Simulation summary

Br6PbRbTl in P312, (11-20) face, 11.3 Å thick film by r²SCAN → electron affinity 5.06 eV
hexagonal OZr by r²SCAN → density of states within about 0.4 eV of the Fermi level 0.052 states/eV per atom
C5Mo2Si2Ti in R3m by GAM → density of states within about 0.4 eV of the Fermi level 0.396 states/eV per atom
O15Sb3Sr5Ta in P3m1 by GAM (remark: doubtful: it includes the strain energy of another functional's geometry) → energy of mixing from Sr5Ta4O15 and Sr5Sb4O15 in the P-3m1 structure -5.034 meV/atom
Pd4S in P-421c by GGA-PBEsol → energy of formation -0.24 eV/atom; vs experimental value: formation enthalpy -69.036 kJ/mol, or -0.1431 eV/atom (298 K)
Mg2Ru2Sn, thin (100)-oriented layer, ~10 Å thick, indexed on the ordered crystal's axes, outermost Mg replaced by Ag by GGA-PBEsol → density of states within about 0.2 eV of the Fermi level 0.901 states/eV per atom, spin polarisation near the Fermi level -10.67 %, largest spin moment on one atom 0.428 μB
Au2CrPd3 in P2/m, Co_{Pd} (next to 6 Au, 2 Cr and 4 Pd), 1/12 substitution by PET-OMat-S (machine-learned potential) → substitution energy 0.95 eV
beta-AgAlO2, Ge_{Ag}, 1/8 substitution by HSE → theoretical widest gap near the Fermi level 2.399 eV, theoretical gap between filled and empty levels 0.000 eV; vs experimental value: undoped AgAlO2 (Pna21): band gap 2.8 eV (powder)
Cu2PdPt8 in P-1, neutral Pd_{Cu}, relative to the pure elements, supercell of 33 atoms by r²SCAN → defect formation energy 0.32 eV
IrPt8 in I4/mmm, (110) face, 11.7 Å thick film by v2-sregTM → theoretical band gap 0.00 eV
Ge4Mo2Si2W in Fmm2, (010) face, 12.1 Å thick film by GGA-PBEsol → density of states within about 0.2 eV of the Fermi level 0.596 states/eV per atom
Al8Co7Ti in Cmmm, mid pair by BEEF-vdW → density of states within about 0.4 eV of the Fermi level 0.553 states/eV per atom, spin polarisation near the Fermi level 21.75 %, net spin moment of the cell 4.94 μB, largest spin moment on one atom 0.606 μB